{"compound": "monoclinic La6BiAs3P2", "space_group": "C2/m, monoclinic", "method": "r2SCAN+rVV10", "ρ × λ (worst axis) [×10⁻¹⁶ Ω m²]": 374}
{"compound": "Zr3Ti4", "space_group": "P63/m", "method": "DFT (r2SCAN)", "spectral width of the hyperbolic regime [eV]": 0.00, "absorptive part ε2 of the interband dielectric function averaged from 800 to 2500 nm": 51}
{"compound": "cubic Na11Li5Ba14N6", "space_group": "F-43m, cubic", "method": "DFT (r2SCAN)", "n(Ba 5p) per atom summed over filled states": 6.0, "occupied Ba 5p band center relative to the Fermi level [eV]": -13.89, "n(N 2p) per atom summed over filled states": 4.7, "occupied N 2p band center relative to the Fermi level [eV]": -1.88}
{"compound": "Cs3BSe3O12", "space_group": "P21/c", "method": "DFT (r2SCAN)", "electron effective mass along [010] [m₀]": 0.96, "electron effective mass along a direction 2° from [001] [m₀]": 1.1, "electron mass in a direction 2° away from the perpendicular to the b–c plane [m₀]": 1.2}
{"compound": "monoclinic Fr2Tl3Cl5", "space_group": "C2/m, monoclinic", "method": "r2SCAN+rVV10", "mean atoms-in-molecules (AIM) basin volume for Fr [Å³]": 43.4, "mean atoms-in-molecules (AIM) basin volume for Tl [Å³]": 33.8, "mean atoms-in-molecules (AIM) basin volume for Cl [Å³]": 34.9}
{"compound": "monoclinic MgSnSb", "space_group": "Cm, monoclinic", "method": "r2SCAN+rVV10", "Im ε_inter at ħω = 0.5 eV": 6.8, "Im ε_inter at ħω = 0.75 eV": 5.1, "Im ε_inter at ħω = 1 eV": 4.9, "Im ε_inter at ħω = 1.25 eV": 4.0, "Im ε_inter at ħω = 1.5 eV": 6.9, "Im ε_inter at ħω = 2 eV": 10}
{"compound": "hexagonal Sc3NiAu2Zn3", "space_group": "P-62m, hexagonal", "method": "DFT (r2SCAN)", "E_f [eV per atom]": -0.60}
{"compound": "tetragonal Ti2W2Mn", "space_group": "I4/mmm, tetragonal", "method": "DFT (r2SCAN)", "color coordinate L*": 78, "CIELAB red-green coordinate a*": 0.00, "yellowness (b*)": 2, "C* value in CIELAB color space": 2}
{"compound": "monoclinic AgCuS4", "space_group": "P2/c, monoclinic", "method": "DFT (r2SCAN)", "incompressibility [GPa]": 45}
{"compound": "monoclinic Na2CrO4·4H2O", "space_group": "P21/c, monoclinic", "method": "DFT (r2SCAN)", "n-type DOS effective mass [m₀]": 18, "conduction band effective density of states Nc at 300 K [cm⁻³]": 2e+21, "energy separation between the two lowest conduction bands [eV]": 0.00, "valence-band density-of-states effective mass [m₀]": 28, "hole effective density of states (Nv) at 300 K [cm⁻³]": 3.7e+21, "ΔE(VB1–VB2) [eV]": 0.00}
{"compound": "cubic Fr2LiMoI6", "space_group": "Fm-3m, cubic", "method": "r2SCAN+U+rVV10", "main component Vzz of the EFG tensor at Fr [×10²¹ V/m²]": 0.015, "(Vxx − Vyy)/Vzz at the Fr site": 0.00, "main component Vzz of the EFG tensor at Li [×10²¹ V/m²]": 0.00, "main component Vzz of the EFG tensor at Mo [×10²¹ V/m²]": -0.017, "(Vxx − Vyy)/Vzz at the Mo site": 0.00, "unsigned quadrupole coupling constant (QCC) of Mo [MHz]": 0.0090}
{"compound": "rhombohedral Cu6Ga", "space_group": "R-3, rhombohedral", "method": "DFT (r2SCAN)", "reflectance at 450 nm [%]": 56, "reflectance at 550 nm [%]": 69, "reflectance at 633 nm [%]": 81, "reflectance at 650 nm [%]": 83}
{"compound": "cubic CaB6", "space_group": "Pm-3m, cubic", "lab value": "bulk modulus 170 GPa (powder, synchrotron XRD in a diamond anvil cell at room temperature)", "method": "DFT (r2SCAN)", "incompressibility [GPa]": 155}
{"compound": "orthorhombic NbCrGa", "space_group": "Amm2, orthorhombic", "method": "DFT (r2SCAN)", "Nb 4d partial density of states at the Fermi level per eV per Nb atom": 0.85, "Cr 3d partial density of states at the Fermi level per eV per Cr atom": 0.82, "Ga 4s partial density of states at the Fermi level per eV per Ga atom": 0.024, "Ga 4p partial density of states at the Fermi level per eV per Ga atom": 0.13}
{"compound": "orthorhombic Rb2PtBrCl3", "space_group": "Amm2, orthorhombic", "method": "r2SCAN+rVV10 shifted to the HSE06 gap", "static refractive index n(0)": 1.74, "ion-clamped dielectric constant": 3.02, "refractive index at a wavelength of 589 nm": 1.77, "double refraction at long wavelengths": 0.173, "birefringence value (Δn) at λ = 589 nm": 0.193, "Abbe number Vd": 31}
{"compound": "orthorhombic CaAg2GeS4", "space_group": "I222, orthorhombic", "method": "DFT (r2SCAN)", "incompressibility [GPa]": 43}